DFT results

formula, space group, case, method, remark, result, measured
β-tin, I4_1/amd, (001)-plane biaxial strain: -0.8%, r²SCAN, -, computed band gap Eg 0.00 eV, "unstrained Sn (I41/amd): band gap 0 eV (a metal, no gap)"
antifluorite lithium selenide, -, uniaxially strained by -1% along [111], PBE, -, average volume per atom 18.1 Å3/atom, unstrained Li2Se (Fm-3m): volume 18.05 Å³/atom (diffraction)
delafossite silver indium oxide, R-3m, (0001)-plane biaxial strain: +1%, CHGNet 0.3.0 (machine-learned potential), -, average volume per atom 15.7 Å3/atom, unstrained AgInO2 (R-3m): volume 14.63 Å³/atom (diffraction)
rock-salt zirconium monocarbide, Fm-3m, -, PET-OMAD-S (machine-learned potential), -, bulk modulus 230 GPa, bulk modulus 227.9 GPa (NaCl type)
aluminum antimonide (AlSb), F-43m, uniaxially strained by +1.5% along [001], HSE06, -, computed Eg^dir 2.277 eV, unstrained AlSb (F-43m): smallest direct gap 2.3 eV
CuIr, P4/mmm, -, r²SCAN, doubtful, C11 383.7 GPa, -
TaTiC2, P-6m2, -, r²SCAN, -, formation energy per atom -0.77 eV per atom, -
zinc-blende aluminium phosphide, F-43m, (001)-plane biaxial strain: -1.5%, TPSS, -, average volume per atom 20.4 Å3/atom, -